Na2B12H12 (P21/c): calculated and measured properties

### Volume
| source | value | notes |
|---|---|---|
| r²SCAN | 9.83 Å³/atom | calculated |
| measured | 10.06 Å³/atom | 293 K, diffraction |